Computed values

InN$_{3}$Y$_{4}$ (P6$_{3}$/mmc, No. 194) by r2SCAN meta-GGA → formation energy -1.60 eV/atom
aluminum diboride (AlB$_{2}$) (P6/mmm, No. 191) by r²SCAN+rVV10 → formation energy -0.05 eV/atom; vs measured: formation enthalpy = -67 kJ/mol, or -0.231 eV/atom (hexagonal)
Cu$_{11}$O$_{12}$ (C2/m, No. 12) by r²SCANh → formation energy -0.74 eV/atom
Li2Ca6Mg3ZrS12 (C2/m) by r²SCAN+rVV10 → formation energy -2.08 eV/atom
HfN$_{2}$Zn (P3m1, No. 156) by HSE06 hybrid DFT → formation energy -1.06 eV/atom
AsGeO$_{7}$Sb (P$\bar{1}$, No. 2) by r²SCAN+rVV10 → formation energy -1.53 eV/atom
Be$_{2}$S$_{2}$SeZn (Cmc2$_{1}$, No. 36) by HSE06 hybrid DFT → formation energy -1.03 eV/atom
Li$_{6}$MgTe$_{4}$ (P4$_{2}$/nmc, No. 137) by optB86b-vdW → formation energy -1.01 eV/atom
Ba2ErNbO6 (I4/m, No. 87) by r2SCAN meta-GGA → formation energy -3.43 eV/atom
AlB$_{6}$O$_{18}$Sr$_{6}$Y (R$\bar{3}$, No. 148) by r2SCAN meta-GGA → formation energy -3.15 eV/atom
Al$_{11}$Co$_{7}$ (R$\bar{3}$m, No. 166) by r2SCAN meta-GGA → formation energy -0.32 eV/atom
Bi$_{3}$ClINaO$_{3}$S (P2$_{1}$/m, No. 11) by r²SCAN+rVV10 → formation energy -1.29 eV/atom
YScZn2P2O2 (R3m) by HSE06 hybrid DFT → formation energy -1.91 eV/atom
MgNZr$_{3}$ (Pm$\bar{3}$m, No. 221) by r2SCAN meta-GGA → formation energy -0.80 eV/atom
C14 Co$_{3}$Mo$_{2}$Si by DFT (PBEsol) → formation energy -0.37 eV/atom
Bi$_{3}$Mg$_{4}$Rb$_{4}$Rh (C2/m, No. 12) by r2SCAN meta-GGA → formation energy -0.39 eV/atom
Heusler Co$_{2}$SiTi by r2SCAN meta-GGA → formation energy -0.69 eV/atom; vs measured: formation enthalpy = -245 kJ/mol (give or take 0.018, at 298 K, by direct synthesis calorimetry)
Eu$_{2}$LiS$_{4}$Y (Pnma, No. 62) by r2SCAN meta-GGA → formation energy -2.25 eV/atom
LaSb3S6 (P21/m) by r²SCAN+D4 → formation energy -0.87 eV/atom
ScSbS3 (P21/m) by r²SCAN+rVV10 → formation energy -1.22 eV/atom
PdSSn (Pca2$_{1}$, No. 29) by r2SCAN meta-GGA → formation energy -0.54 eV/atom
chalcopyrite zinc silicon phosphide by r²SCAN+rVV10 → formation energy -0.40 eV/atom; vs measured: formation enthalpy = -123.9 kJ/mol
Ba$_{4}$GeTe$_{2}$ (Pbam, No. 55) by r²SCAN+rVV10 → formation energy -1.44 eV/atom
AlC$_{2}$LiSi (P2$_{1}$/c, No. 14) by r2SCAN meta-GGA → formation energy -0.17 eV/atom